Q: What does r2SCAN+rVV10 give for a sheet of TiBr2 (-1.2% uniaxial strain along a shortest lattice vector)?
A: The CBM effective mass is 1.06 m₀.

Experiment gives unstrained PbBr2 (Pnma) a band gap of 4.23 eV (from exciton spectrum).
Task: estimate the GW (G0W0@PBE) result for lead(II) bromide (space group Cmce) (+0.5% biaxial strain in the (001) plane).
Answer: calculated E_gap 3.69 eV

Task: estimate the DFT (LDA) result for a 2D sheet of hafnium nitride bromide.
Answer: ionization potential 6.32 eV

Q: What does DFT (LDA) give for MoW3 (space group Fm-3m) (on the lattice of TaW3) (remark: doubtful: the k-mesh, or the interpolation on it, may be too coarse)?
A: The total density of states (TDOS) at EF is 0.544 states/eV per atom and the ⟨vF⟩ is 4.941 10⁵ m/s.

Experimentally, GdTaO4 (P2/c) has a volume of 12.61 Å³/atom (diffraction).
Task: estimate the DFT-PBEsol result for GdTaO4 (space group P2/c).
Answer: cell volume per atom 12.5 Å³ per atom

Q: What does DFT-r2SCAN give for Mn3PtO (space group P-4m2) (+1.6% uniaxial strain along [110], other dimensions held)?
A: The density of states N(E) averaged over approximately EF ± 0.4 eV is 0.387 states/eV per atom, the max. atomic spin moment ms is 4.112 μ_B, the strain energy is 2.181 meV/atom and the uniaxial tensile stress (negative in compression) is 3.247 GPa.

Q: What does DFT-r2SCAN give for AuAgHg2 (space group Pmm2) (-2.25% biaxial strain in the (001) plane, other dimensions held)?
A: The total density of states (TDOS) at EF is 0.303 states/eV per atom.

Task: estimate the PET-OMat-S (machine-learned potential) result for VNb2GeSi5 (space group I4mm).
Answer: cell volume per atom 14.5 Å³ per atom

Task: estimate the optB86b-vdW result for SiGe (space group P63/mmc) (remark: doubtful).
Answer: density of states N(E) averaged over approximately EF ± 0.2 eV 0.339 states/eV per atom

Q: What does PET-MAD-S 1.6 (machine-learned potential) give for CuBi (space group P63/mmc) (+3.6% uniaxial strain along [1-100], other dimensions held)?
A: The strain energy is 9.423 meV/atom and the uniaxial tensile stress (negative in compression) is 3.816 GPa.

Q: What does DFT-PBE give for MgIr2O4 (space group Fd-3m) (+3% biaxial strain in the (001) plane)?
A: The lowest zone-center optical phonon frequency (negative if imaginary) is 125.0 1/cm.

Task: estimate the PBE+D3(BJ) result for aluminium chloride (space group C2/m) (at 4 GPa).
Answer: distance from aluminum to the furthest atom in its first coordination sphere 2.302 angstrom and (V − V0)/V0 -12.41 %